Calculations on ErRh2PtB (P4/mmm) with PET-OMat-S (machine-learned potential) (remark: without LO-TO splitting) yield a highest-frequency Γ mode without LO–TO splitting of 580 cm⁻¹. With PBEsol, we obtain for Ga5AlP2Sb4 (P3m1) a G<sub>VRH</sub> of 33.39 GPa, a Young's modulus (Voigt–Reuss–Hill average) of 84.22 GPa, a C<sub>11</sub> of 105.8 GPa, a C<sub>12</sub> of 36.87 GPa, a C<sub>13</sub> of 30.29 GPa and a C<sub>33</sub> of 122.7 GPa. Experimentally, unstrained CuInTe2 (I-42d) has a band gap of 0.97 eV (single crystal, 293 K, absorption edge from transmission and reflection). With r²SCAN+SOC, we obtain for chalcopyrite CuInTe<sub>2</sub> (-2% uniaxial strain parallel to [100]) a computed bandgap of 0.2 eV. With OFR2, we obtain for RuWO<sub>5</sub> (I4mm) an E<sub>f</sub> of -1.4 eV atom⁻¹.